MACE-MPA-0 (machine-learned potential) predicts that SnRuSr2O6 (#12) (+1% biaxial strain in the (100) plane) has a mean atomic volume of 13 Å³/atom. PBE+U gives VSrGe3O9 (#188) a mean atomic volume of 14 Å³/atom. CHGNet 0.3.0+D3(BJ) (machine-learned potential) gives Mo2ZrHfO8 (#10) a mean atomic volume of 11 Å³/atom. PBE+D3(BJ) gives Sb4SSe2Te3 (Cm) (+1% biaxial strain in the (001) plane) a mean atomic volume of 29 Å³/atom. optB88-vdW predicts that zinc-blende TaN (F-43m) has a mean atomic volume of 13 Å³/atom. In the lab, TaN (P6/mmm) shows a volume of 11.28 Å³/atom (diffraction). GGA-PBEsol predicts that MoCaBa2O6 (#87) has a mean atomic volume of 15 Å³/atom. Experiment gives MoCaBa2O6 (Fm-3m) a volume of 14.71 Å³/atom (diffraction). PET-OMat-S (machine-learned potential) gives TiSiC2 (P63mc) a mean atomic volume of 12 Å³/atom. PET-OMAD-S (machine-learned potential) predicts that TaRu3 (Pm-3m) has a mean atomic volume of 14 Å³/atom. PET-OMat-S (machine-learned potential) predicts that VZrRuN3 (P-6) has a mean atomic volume of 11 Å³/atom. GFN1-xTB (tight binding) gives ordered Sn0.125Ge0.625Si0.25 (#156) a mean atomic volume of 25 Å³/atom. rigid-ion Morse (force field) gives ZnSiO3 (Cm) a mean atomic volume of 10 Å³/atom. Experiment gives ZnSiO3 (C2/c) a volume of 11.05 Å³/atom (diffraction). GGA-PBE predicts that ordered CsCl0.5Br0.5 (#123) has a mean atomic volume of 40 Å³/atom.